DFT results

ZrIn<sub>2</sub>Br<sub>6</sub> [#128]
functional: HSE
calculated E<sub>gap</sub>: 2.9 eV

BeAl2Se4 [Fd-3m]
functional: G0W0 with spin-orbit coupling
calculated E<sub>gap</sub>: 2.7 eV

Ba2Ga3Al [Cm]
functional: r²SCAN
calculated E<sub>gap</sub>: 0.0 eV

Tl2TiO3 [Pnma]
functional: r²SCAN+rVV10
calculated E<sub>gap</sub>: 2.4 eV

Na<sub>2</sub>RbH<sub>2</sub>F [#119]
functional: HSE
calculated E<sub>gap</sub>: 4.7 eV

Ag2GeS3 [Cmc21]
functional: HSE
calculated E<sub>gap</sub>: 1.6 eV
experimental value: band gap 1.98 eV (optical absorption edge)

KNaBiSbSe4 [C2]
functional: r²SCAN+rVV10
calculated E<sub>gap</sub>: 1.2 eV

Be<sub>2</sub>CaAs<sub>2</sub> [#164]
functional: HSE06+D3
calculated E<sub>gap</sub>: 1.2 eV

scandium oxyfluoride (ScOF) [#166]
functional: HSE
calculated E<sub>gap</sub>: 6.3 eV

Ti<sub>2</sub>Li<sub>2</sub>ON<sub>2</sub> [#160]
functional: r²SCAN
calculated E<sub>gap</sub>: 0.0 eV

NbCa<sub>3</sub>ON<sub>3</sub> [#160]
functional: r²SCAN+rVV10
calculated E<sub>gap</sub>: 2.2 eV

BaBiO2I [I4mm]
functional: r²SCAN+rVV10
calculated E<sub>gap</sub>: 2.3 eV

LuSBr [#59]
functional: HSE
calculated E<sub>gap</sub>: 3.9 eV

Hf2Nb2C3 [R-3m]
functional: r²SCAN
calculated E<sub>gap</sub>: 0.0 eV

Pt<sub>2</sub>BaGe<sub>2</sub> [#129]
functional: r²SCAN+rVV10
calculated E<sub>gap</sub>: 0.0 eV

FeTlSe<sub>2</sub> [#119]
functional: HSE
calculated E<sub>gap</sub>: 1.2 eV
experimental value: FeTlSe2 (C2/m): band gap 0.68 eV (electrical conductivity vs temperature)

Cs2AgBi [Cmcm]
functional: r²SCAN+rVV10
calculated E<sub>gap</sub>: 1.2 eV

YLuCBr<sub>2</sub> [#156]
functional: HSE06+D3
calculated E<sub>gap</sub>: 1.5 eV

thallium indium diselenide (TlInSe<sub>2</sub>) [#194]
functional: r²SCAN
calculated E<sub>gap</sub>: 0.2 eV
experimental value: TlInSe2 (I4/mcm): band gap 1.12 eV (thermal gap from electrical transport)

LiAsSe2 [Cc]
functional: HSE
calculated E<sub>gap</sub>: 1.4 eV
experimental value: band gap 1.11 eV (powder)

SnCrCs<sub>2</sub>Br<sub>6</sub> [#123]
functional: HSE
calculated E<sub>gap</sub>: 0.4 eV

CrScC<sub>2</sub> [#194]
functional: LDA
calculated E<sub>gap</sub>: 0.0 eV

Mo<sub>4</sub>HfNa<sub>4</sub>O<sub>16</sub> [#88]
functional: HSE
calculated E<sub>gap</sub>: 5.1 eV

KSn2H [P3m1]
functional: r²SCAN
calculated E<sub>gap</sub>: 0.8 eV